Computed values

Q: What does LAK give for AlCu [R-3m, No. 166]?
A: The volume is 13.7 Å^3/atom.
Measurements on AlCu (C2/m) find a volume of 14.03 Å³/atom (diffraction).

Task: estimate the PET-MAD-S 1.6 (machine-learned potential) result for MoSiC2 [P3m1, No. 156] (+1% biaxial strain parallel to (10-10)).
Answer: volume 11.7 Å^3/atom

Q: What does PBE give for Hf4Ge3Sn [R3m, No. 160]?
A: The volume is 21.4 Å^3/atom.

Task: estimate the r2SCAN result for TiCu2Al [P4/mmm, No. 123].
Answer: volume 13.7 Å^3/atom
As measured, TiCu2Al (Fm-3m) has a volume of 13.66 Å³/atom (diffraction).

Q: What does PBE+D3 give for ferroelectric sodium nitrite (+1% uniaxial strain parallel to [010])?
A: The volume is 13.6 Å^3/atom.
Measurements on unstrained NaNO2 (Imm2) find a volume of 13.83 Å³/atom (diffraction).

Q: What does PET-OMAD-S (machine-learned potential) give for fluorite-type AuGa2?
A: The volume is 18.7 Å^3/atom.
When it is measured, the volume is 18.57 Å³/atom (diffraction).

Q: What does MACE-MPA-0 (machine-learned potential) give for VRe2Sn [Ama2]?
A: The volume is 16.1 Å^3/atom.

Q: What does LDA give for ZnSnO2 [P4/nmm, No. 129]?
A: The volume is 14.2 Å^3/atom.